Simulation summary

Crystal	Symmetry	Case	Functional	Remark	Result	observed
PbCdSeTe	R3m	-	vdW-DF	-	volume 31.6 Å³/atom	-
tetragonal barium metatitanate	-	+1% biaxial strain in the (001) plane	DFT (PBE)	-	strain normal to the (001) plane -1.631 %	-
Li2TaSbO6	R3	-	HSE06@PBE	-	calculated band gap 4.99 eV	-
NaAgPdH₄	I4̄m2	-	DFT (PBE)	-	volume 11.7 Å³/atom	-
Zr₂SbSi₃	C2/m	-	DFT (PBE)	-	density 5.777 g/cm³; mean distance to the nearest neighbour 2.619 Å; lattice constant a 15.00 Å; lattice constant b 3.862 Å; lattice constant c 7.710 Å; β of the conventional cell 90.84 °	-
Cu3In	Pm-3m	-	PET-MAD-S 1.6 (machine-learned potential)	-	bulk modulus 114 GPa	-
In₂YAl₃N₆	Cm	-1% biaxial strain in the (001) plane	DFT (PBEsol)	-	calculated smallest direct gap 1.589 eV	-
TaVS₅	Pm	-	DFT-LDA	-	density of states within about 0.2 eV of the Fermi level 0.666 states/eV per atom; largest spin moment on one atom 0.000 μB	-
La₃TaO₇	Cmmm	+0.5% biaxial strain in the (001) plane	DFT (PBE)	doubtful	mean electron effective mass 0.87 m_e	-
Ti₃Cu₂Al₂	I4mm	-4.5% biaxial strain in the (001) plane	r2SCAN meta-GGA	-	lattice constant a 2.736 Å; lattice constant c 26.60 Å; density 5.413 g/cm³; mean distance to the nearest neighbour 2.613 Å; shortest distance from Ti to its first shell of neighbours 2.706 Å; longest distance from Ti to its first shell of neighbours 2.874 Å	-
carborundum (SiC)	Cm	-	DFT-LDA	-	volume 10.2 Å³/atom	SiC (R3m): volume 10.33 Å³/atom (diffraction)
HgZnSeTe	P3m1	-	Stillinger-Weber (force field)	-	shear modulus (Hill average) 20.72 GPa; Young's modulus (Hill average) 55.03 GPa; elastic constant C11 78.52 GPa; elastic constant C12 39.65 GPa; elastic constant C13 38.25 GPa; elastic constant C33 91.97 GPa	-
2H-WS2	P63/mmc	-	B3PW91	-	calculated band gap 1.99 eV	band gap 1.35 eV (2H, bulk)
ZrTiPd₂Si₄	Pm	-1% biaxial strain in the (100) plane	r2SCAN meta-GGA	-	volume 15.6 Å³/atom	-
AuNaTe4	P2/c	-	r2SCAN meta-GGA	-	lattice constant a 9.416 Å; lattice constant b 4.777 Å; lattice constant c 10.25 Å; density 6.042 g/cm³; mean distance to the nearest neighbour 2.756 Å; β of the conventional cell 119.5 °	-
Hf₄TiCN₄	R3m	-	SevenNet-l3i5 (machine-learned potential)	without LO-TO splitting	highest zone-center phonon frequency 585 cm-1	-
BAlN₂	C2	-	DFT (PBE)	-	mean electronic relative permittivity 4.941; long-wavelength refractive index (mean over directions) 2.223	-
Si₇Ge₄Sn₃	Cm	-	DFT (PBE)	doubtful: the gap is so narrow that the bands may be inverted	mean electron effective mass 0.15 m_e	-
YGaN₂	P3m1	-	GW (G0W0 from PBEsol)	-	calculated smallest direct gap 1.671 eV	-
ordered In₀.₅Al₀.₅N	P4/mmm	-	MACE-MPA-0 (machine-learned potential)	-	lowest optical phonon at the zone centre (negative if imaginary) -212.5 cm⁻¹	-
AuPd₄	R3̄m	-	PET-OMAD-S (machine-learned potential)	-	formation energy -0.01 eV/atom	-
TaWCo₆	P6̄m2	+2.4% uniaxial strain along [11-20]	DFT (PBE)	-	density of states within about 0.2 eV of the Fermi level 0.964 states/eV per atom	-
LuCo₄P₄	P4₂/nmc	-	DFT (PBE)	-	lattice constant a 5.661 Å; lattice constant c 7.212 Å	-
Sb2Te3	Pnma	+3% biaxial strain in the (100) plane	r2SCAN0	-	calculated smallest direct gap 1.624 eV	-